Computed values

Formula & Symmetry & System & experimental value & Method & Remark & Average volume per atom [A^3/atom] \\
\hline
trigonal W$_{4}$Nb$_{5}$ intermetallic & P$\bar{3}$m1, trigonal & - & - & PET-MAD-S 1.6 (machine-learned potential) & - & 17.2 \\
cubic Mn3Ga & Fm-3m & +1% biaxial strain in the (111) plane & - & DFT-r2SCAN & doubtful & 14.8 \\
Mn2Pd5Cu & I4/mmm & - & - & GAM & - & 15.7 \\
tetragonal chromium niobium fluoride CrNbF$_{6}$ & P4/mmm, tetragonal & FM state & CrNbF6 (I4/mmm): volume = 16.22 Å³/atom (293 K, diffraction) & DFT-PBEsol & - & 15.7 \\